Computed values

r2SCAN meta-GGA predicts that CoLu [#141] has an incompressibility of 80 GPa.
HSE06 hybrid DFT gives ScCuBaS<sub>3</sub> [#63] a calculated min. direct gap of 2.00 eV and a calculated band gap with SOC of 1.76 eV. As measured, ScCuBaS3 (Cmcm) has a band gap of 2.06 eV (powder, diffuse reflection spectroscopy).
r2SCAN meta-GGA predicts that the rock-salt rubidium fluoride (100) surface has an ionisation energy of 6.0 eV.
HSE06 hybrid DFT predicts that NiGe2O5 [P-1] has a maximum atomic magnetic moment μ<sub>max</sub> of 1.71 Bohr magnetons, a J<sub>s</sub> of 0.00 T and an energy change from FM to the most stable non-FM ordering of -2 meV per magnetic atom.
r2SCAN+rVV10 predicts that GaInSb<sub>2</sub> [#12] has a formation energy of 0.0 eV per atom.
r2SCAN meta-GGA predicts that scandium aluminate perovskite has a volume of 9 Å3/atom. Measurements on ScAlO3 (Pnma) find a volume of 9.30 Å³/atom (293 K, diffraction).
r2SCAN meta-GGA predicts that CuHgO<sub>5</sub>S [#15] has a total magnetic moment per atom of 0.0 μB per atom.
r2SCAN meta-GGA gives IrCo<sub>3</sub> [#194] an exothermicity of reaction with solid S of 1.04 eV per S atom and a relative mass increase Δm/m<sub>0</sub> for the first S uptake step of 26.1 %.